Calculated properties

r²SCAN+SOC run on intermetallic Zr2ZnAgIn2 [P-6m2] finished: volume = 20.0 Å³ per atom
DFT-r2SCAN run on rock-salt zinc(II) oxide, (110) biaxial strain, ε = +1.5% finished: volume = 10.0 Å³ per atom; vs measured: unstrained ZnO (P63mc): volume 11.80 Å³/atom (diffraction)
DFT-PBEsol run on intermetallic MoCo [Pmma] finished: volume = 12.5 Å³ per atom
DFT-PBEsol run on copper(II) hexafluorotitanate [Fm-3m] finished: volume = 14.3 Å³ per atom
DFT-HSE06 run on manganese germanide (Mn5Ge) [P-3m1] finished: volume = 16.7 Å³ per atom
DFT (LDA) run on intermetallic SrHfPt2 [P4/mmm] finished: volume = 20.0 Å³ per atom
r²SCAN+D4+SOC run on intermetallic BaZnGa3 [I-4m2] finished: volume = 21.7 Å³ per atom
DFT-PBEsol run on Pb2HgSeTe2 [P1] finished: volume = 31.0 Å³ per atom
PET-OMAD-S (machine-learned potential) run on calcium copper oxide (CaCuO2) [P4/mmm] finished: volume = 11.5 Å³ per atom
rev-vdW-DF2 run on Ca2CuAuZn4Sn2 [Amm2] finished: volume = 21.4 Å³ per atom
DFT-r2SCAN run on FrScO2 [I-42d] finished: volume = 21.5 Å³ per atom
DFT-r2SCAN run on magnesium scandium nitride (MgSc3N) [Pm-3m] finished: volume = 18.4 Å³ per atom
DFT-PBEsol run on cadmium mercury telluride (CdHg6Te7) [R3m] finished: volume = 34.5 Å³ per atom
PET-MAD-S 1.6 (machine-learned potential) run on Ra3Sr3Te2O4 [P-1] finished: volume = 31.0 Å³ per atom
DFT (LDA) run on ZnAlBO4 [I-4], (001) biaxial strain, ε = -1.6% finished: volume = 9.8 Å³ per atom
DFT-HSE06 run on chalcopyrite copper aluminum sulfide [I-42d], (110) biaxial strain, ε = -1.5% finished: volume = 18.3 Å³ per atom; vs measured: unstrained CuAlS2 (I-42d): volume 18.38 Å³/atom (diffraction)